* CaCuIn2 in Cmcm: MACE-MPA-0 (machine-learned potential) mean atomic volume 22.7 Å3/atom [lab value: volume 22.09 Å³/atom (diffraction)]
* La2Fe4AsPN2 in Amm2: hybrid DFT (HSE06) mean atomic volume 15.7 Å3/atom
* BaCaMgMoO₆ in F4̄3m: PET-MAD-S 1.6 (machine-learned potential) mean atomic volume 12.6 Å3/atom
* NbCoAl in Pnma: DFT (r2SCAN) mean atomic volume 14.3 Å3/atom
* Zr2PtPd in Pmn21: N12 mean atomic volume 18.6 Å3/atom
* Ni2AlP in P21/c: DFT-PBEsol mean atomic volume 12.1 Å3/atom
* LaRhSb2 in P4/nmm: MACE-MPA-0 (machine-learned potential) mean atomic volume 25.7 Å3/atom
* Cu2Al5 in I4/mmm: EAM (force field) mean atomic volume 14.4 Å3/atom
* HfPdAs in P-62m: SevenNet-0 (machine-learned potential) mean atomic volume 17.3 Å3/atom
* intermetallic Nb₂Mo in I4/mmm: SG4 mean atomic volume 16.7 Å3/atom
* intermetallic HfIr₈ in I4/mmm: DFT (r2SCAN) mean atomic volume 14.8 Å3/atom
* Al₂PBi in I4̄2d: DFT-PBEsol mean atomic volume 25.4 Å3/atom
* intermetallic CaMgGa₂ in Fm3̄m: DFT (r2SCAN) mean atomic volume 21.1 Å3/atom
* Pd₂TeSe₆ in P3̄1m: PET-MAD-S 1.6 (machine-learned potential) mean atomic volume 21.8 Å3/atom
* β-wolfram: CHGNet 0.3.0 (machine-learned potential) mean atomic volume 16.5 Å3/atom [lab value: volume 16.42 Å³/atom (diffraction)]
* cadmium(II) selenide in P4₂/mnm: MACE-MPA-0 (machine-learned potential) mean atomic volume 31.6 Å3/atom [lab value: CdSe (P63mc): volume 28.05 Å³/atom (diffraction)]
* Hf₂TiRu₆Fe₃C₃ in C2/m: PET-OMat-S (machine-learned potential) mean atomic volume 12.6 Å3/atom
* Al4Si2SeS in I-4: MS-PBEl mean atomic volume 22.9 Å3/atom
* intermetallic ScPtSn in F4̄3m: DFT (r2SCAN) mean atomic volume 21.7 Å3/atom [lab value: ScPtSn (P-62c): volume 19.13 Å³/atom (diffraction)]
* chalcopyrite silver thioaluminate in I4̄2d: DFT (LDA) mean atomic volume 20.1 Å3/atom [lab value: volume 20.80 Å³/atom (diffraction)]
* intermetallic SrRuIrGa₂ in I4̄m2: DFT-PBEsol mean atomic volume 18.7 Å3/atom
* La₂Sc₂Sb₂P in I4/mmm: DFT (r2SCAN) mean atomic volume 27.9 Å3/atom
* CuPtBiS3 in P212121: PET-OMat-S (machine-learned potential) mean atomic volume 20.7 Å3/atom [lab value: volume 20.32 Å³/atom (diffraction)]
* Hf2Ni2BiSb in C2/m: rVV10 mean atomic volume 22.2 Å3/atom